Calculations on YNbO4 (P2/c) (-1.2% uniaxial strain along [100]) with HSE06+BSE yield a lowest direct exciton binding energy of 1.062 eV, an optical gap (lowest bright exciton) of 4.887 eV and a 589 nm refractive index with excitonic contributions included of 2.231.

With PBEsol, we obtain for SnTaTi2 (No. 225) a bulk modulus of 150 GPa.

With SevenNet-l3i5 (machine-learned potential), we obtain for Ti4PdHg (P4/mmm) (remark: without LO-TO splitting) a highest phonon wavenumber at q = 0 (without LO–TO splitting) of 282 cm-1.

Calculations on As3Ga5P2 (No. 119) with PBEsol yield a mean atomic volume of 22 Å³ per atom.

With r²SCAN, we obtain for MgIn2SeS3 (P1) (+3.6% uniaxial strain along [100], other dimensions held) an average distance from each atom to its closest neighbor of 2.497 angstrom, a shortest S–X distance (X in the first shell) of 2.476 angstrom and a distance from S to its farthest first-shell neighbor of 2.499 angstrom.

With r²SCAN, we obtain for CuHgInTe3 (No. 8) an a of 14.89 angstrom, a b of 4.483 angstrom, a lattice constant c of 6.354 angstrom, a ρ of 6.595 g/cm^3, an average distance from each atom to its closest neighbor of 2.658 angstrom and a β (conventional cell) of 115.3 deg.

With PET-OMat-S (machine-learned potential), we obtain for cadmium metaborate (No. 66) (under uniaxial strain of -1.6% in the [100] direction) a mean atomic volume of 10 Å³ per atom.

With GW (G0W0@HSE06), we obtain for Pb2S3TeZn2 (No. 156) a theoretical bandgap energy of 1.2 eV.

With r²SCAN, we obtain for TaRuCo (P63/mmc) (at 3 GPa) (remark: without LO-TO splitting) a highest phonon wavenumber at q = 0 (without LO–TO splitting) of 276 cm-1.

Calculations on Co2TeY2 (No. 187) with HSE06 yield a DOS within ~0.2 eV of EF of 0.338 states/eV per atom, a spin polarization near EF of 51.39 % and a maximum local spin moment of 1.954 Bohr magnetons.

Calculations on Cd4MgTe5 (No. 44) with PBEsol yield a hole effective mass (harmonic mean over directions) of 0.223 m_e.

Calculations on AlGaPSb (No. 160) with PET-MAD-S 1.6 (machine-learned potential) yield a formation energy per atom of -0.4 eV per atom.

With rMGGAC, we obtain for CuAu-ordered InGaP2 (P-4m2) (1 + 1 superlattice) a theoretical bandgap energy of 2.1 eV. In the lab, In0.5Ga0.5P (alloy) shows a band gap of 1.99 eV (13 K, direct).

With PBEsol, we obtain for Ag3GaIn2O6 (No. 12) a formation energy per atom of -1.2 eV per atom.

With MACE-MPA-0 (machine-learned potential), we obtain for Ru4PtAl5 (P4/mmm) a Hill-averaged shear modulus GH of 110.9 GPa, a VRH Young's modulus of 280.9 GPa, a C11 of 345.2 GPa, a C12 of 131.7 GPa, a C13 of 121.7 GPa and a C33 of 364.2 GPa.

Calculations on In2NbO8Ta (No. 3) (+0.75% (010) biaxial strain) with PBEsol yield a strain energy per atom of 1.172 meV atom⁻¹ and a half-trace of the in-plane stress tensor (compression negative) of 2.082 GPa.

With rVV10, we obtain for PtS2Se4Ti2 (No. 156) a formation energy per atom of -0.9 eV per atom.

Calculations on hexagonal LiO (P63/mmc) with SevenNet-l3i5 (machine-learned potential) yield a mean atomic volume of 8 Å³ per atom. When it is measured, the volume is 8.47 Å³/atom (diffraction).

With GFN1-xTB (tight binding), we obtain for AlGa3P3Sb (No. 38) a mean atomic volume of 23 Å³ per atom.

With HSE06, we obtain for As2Li2RbSc (No. 164) a mean atomic volume of 22 Å³ per atom.

With r²SCAN, we obtain for O8Pd4Sr (No. 166) (remark: without LO-TO splitting) a highest phonon wavenumber at q = 0 (without LO–TO splitting) of 555 cm-1.

Calculations on Cu3O2Tl (No. 3) (at 10 GPa) with r²SCAN yield a ρ of 9.000 g/cm^3, an average distance from each atom to its closest neighbor of 1.959 angstrom, a shortest Tl–X distance (X in the first shell) of 2.674 angstrom and a change in cell volume of -18.42 %.

Calculations on Y3LuSb2Te2 (Cm) with PET-OMAD-S (machine-learned potential) yield an elastic Debye temperature θD of 202.4 K.

Calculations on ScIn2Te2S2 (Cm) with PBEsol yield a ρ of 5.431 g/cm^3, an average distance from each atom to its closest neighbor of 2.707 angstrom, an a of 13.31 angstrom, a b of 3.919 angstrom, a lattice constant c of 7.026 angstrom and a β (conventional cell) of 97.64 deg.

Calculations on LiPt2Zn3Zr3 (No. 189) (at the lattice parameters of Zr3Pt2PdZn3) with r²SCAN yield an average distance from each atom to its closest neighbor of 2.648 angstrom and a mean bond length between the Li site and its 9 nearest neighbours of 2.670 angstrom.

Calculations on Rh2SnTi (No. 139) with WC yield a theoretical bandgap energy of 0.0 eV.

With r²SCAN, we obtain for O6PbRuTe (No. 149) (remark: without LO-TO splitting) a highest phonon wavenumber at q = 0 (without LO–TO splitting) of 653 cm-1.

With r²SCAN+SOC, we obtain for orthorhombic CuO2Sr (at 5 GPa) a mean atomic volume of 14 Å³ per atom.

Calculations on Ta3W2Zr (No. 123) with optB86b-vdW yield a DOS within ~0.2 eV of EF of 0.985 states/eV per atom.

With PET-OMAD-S (machine-learned potential), we obtain for Br3Cd2Cl3 (No. 5) (at 0.5 GPa) a mean atomic volume of 30 Å³ per atom.

Calculations on In2NBi (P4/nmm) with MACE-MPA-0 (machine-learned potential) yield a formation energy per atom of 0.3 eV per atom.

With LDA, we obtain for GaInSSe (No. 156) (-1.5% (0001) biaxial strain) a mean atomic volume of 24 Å³ per atom.